Calculated properties

crystal  space group  system  measured  functional  remark  result
C10H16N2O2  P-1  at 1 GPa  -  rVV10  -  calculated minimum direct energy gap 3.018 eV
KLaNb₂O₆  C2/m, No. 12  -  -  DFT (r2SCAN)  -  average volume per atom 18.0 Å^3/atom
C₄H₁₁NO₂Te  Pmn2₁, No. 31  -  -  r²SCAN+D3(BJ)  -  hole effective mass (harmonic mean over directions) 1.538 m₀
Ti₂ZrSe₂Te₄  P3m1, No. 156  (0001) in-plane biaxial strain of +1.6%, no out-of-plane cell relaxation  -  rVV10  -  density of states within about 0.2 eV of the Fermi energy 0.743 states/eV per atom; strain energy 4.783 meV/atom; mean in-plane stress (negative in compression) 1.597 GPa
Sr₅Bi₂OTe  P4/mmm, No. 123  under 4.5 GPa  -  DD-PBE0  -  calculated energy band gap 1.01 eV
orthorhombic MnCoSi  Pnma, No. 62  (001) biaxial strain, ε = +2%  unstrained MnCoSi (TiNiSi type, Pnma): ordered moment 3 μB (for Mn, approximate)  DFT-PBEsol  -  density of states within about 0.4 eV of the Fermi energy 0.689 states/eV per atom; DOS spin polarization near EF -20.15 %; largest single-site spin moment (m_max) 2.773 μ_B; strain energy 7.679 meV/atom; mean in-plane stress (negative in compression) 5.420 GPa
K2NiF4-type calcium orthogermanate  -  (100) biaxial strain, ε = +0.75%  -  WC  -  effective mass of electrons 0.42 m₀
Pd₃Ge₄  C2/m, No. 12  -  -  MACE-MPA-0 (machine-learned potential)  -  incompressibility 106 GPa
AlVNb₂O₈  Cm, No. 8  ferromagnetic (110) sheets with alternating magnetization  -  hybrid DFT (HSE06)  -  largest single-site spin moment (m_max) 1.819 μ_B
Ba₂InP₂  Cmc2₁, No. 36  (001) biaxial strain, ε = +1.5%  -  SevenNet-0 (machine-learned potential)  doubtful: it relaxed to a cell whose proportions differ from the given one's by over 8%  average volume per atom 32.7 Å^3/atom
AgAu₃In  C2/c, No. 15  -  -  DFT-PBEsol  -  incompressibility 136 GPa
Pd₈Ni₃Pt  P1, No. 1  -1.6% [100] uniaxial strain  -  DFT-PBEsol  -  net magnetic moment μ 0.46 μB/atom
KIrO₂  P3̄m1, No. 164  -  -  DFT-PBEsol  -  static dielectric constant κ 10.6
CaFeOTe  P21/m  -  -  DFT (r2SCAN)  -  shortest Ca–neighbor distance in the first coordination shell 2.320 angstrom; distance from calcium to the furthest atom in its first coordination sphere 2.320 angstrom
γ-indium monoselenide  -  (101̄0) in-plane biaxial strain of +2.4%, no out-of-plane cell relaxation  unstrained InSe (γ, R3m): band gap 1.29 eV  HSE06+D3  -  calculated energy band gap 1.17 eV
nickel oxalate (NiC₂O₄)  P2₁/c, No. 14  -  formation enthalpy -857.1 kJ/mol (National Bureau of Standards tables' recommended value)  DFT (r2SCAN)  doubtful: it includes the strain energy of another functional's geometry  E_f -1.24 eV atom⁻¹